Simulation summary

rhombohedral YBS3 (R32); r2SCAN+rVV10; calculated band gap 2.2 eV
Nb2CSb2 (R-3m); vdW-DF-cx; calculated band gap 0.0 eV
rhombohedral Hg2HfF6 (R3m); G0W0 with spin-orbit coupling; calculated band gap 4.4 eV
HgXe3 (P63/mmc); DD-r2SCANH with spin-orbit coupling; calculated band gap 6.8 eV
NaAlF4 (Cmcm); DFT-HSE06; calculated band gap 9.2 eV
orthorhombic GaSCl (Pnnm); DFT-HSE06; calculated band gap 4.1 eV
Co3Ge4 (I4122); DFT-r2SCAN; calculated band gap 0.0 eV
CsAsO2 (Cc); DFT-HSE06; calculated band gap 4.2 eV
monoclinic Cs2BaHg2F4 (C2/m); DFT-HSE06; calculated band gap 2.1 eV
orthorhombic YPtSi (Pnma); r2SCAN+rVV10; calculated band gap 0.0 eV
hexagonal NaSnAs (P6_3mc), start: r²SCAN; GW (G₀W₀@r2SCAN); calculated band gap 1.0 eV [experimental value: band gap = 0.65 eV (powder, diffuse reflectance)]
orthorhombic PtGeS (Pca2_1); GW (G₀W₀@r2SCAN); calculated band gap 1.4 eV
trigonal RbK2LuV2O8 (P-3m1); DFT-r2SCAN; calculated band gap 3.8 eV
orthorhombic Cs2LiCl3 (Cmcm); DFT-HSE06; calculated band gap 6.6 eV
orthorhombic AlOI (Pmmn); DFT-HSE06; calculated band gap 3.1 eV
orthorhombic LaTaO4; DFT-HSE06; calculated band gap 5.0 eV
orthorhombic RbSCN (Ima2); DFT-HSE06; calculated band gap 5.4 eV
LiLaAg2P2 (P-3m1); DFT-r2SCAN; calculated band gap 0.4 eV
monoclinic AgTe (P2_1/c); DFT-HSE06; calculated band gap 0.9 eV [experimental value: AgTe (orthorhombic, Pnma): band gap = 0.73 eV]
LiSr2CuAs2 (P-6m2); DFT-HSE06; calculated band gap 1.2 eV
NaCaBi (Pnma); DFT-HSE06; calculated band gap 0.8 eV
monoclinic NaLiSiO3 (Cc); DD-r2SCANH; calculated band gap 8.9 eV
trigonal Na3BaSrN (P-3m1); DFT-r2SCAN; calculated band gap 0.0 eV
Zn2Pt3O8 (P4332); DFT-r2SCAN; calculated band gap 1.1 eV
K2NaAlH6 (Fm-3m); DFT-HSE06; calculated band gap 3.5 eV
tetragonal TlAcTe2 (I4_1/amd); DFT-HSE06; calculated band gap 1.6 eV
tetragonal Ba3TiO5 (I4/mcm); DFT-HSE06; calculated band gap 4.1 eV
monoclinic PdICl (P2_1/c); DFT-HSE06; calculated band gap 1.9 eV
CdSiP2 (I-42d); DFT-HSE06; calculated band gap 2.0 eV [experimental value: band gap = 2.2 eV]
triclinic Ca3Sn12(BO3)10 (P-1); DFT-HSE06; calculated band gap 3.5 eV
orthorhombic Ta3W2NiSi3 (Amm2); DFT-r2SCAN; calculated band gap 0.0 eV
monoclinic K3TlAl4Te8 (Cc); DFT-HSE06; calculated band gap 2.6 eV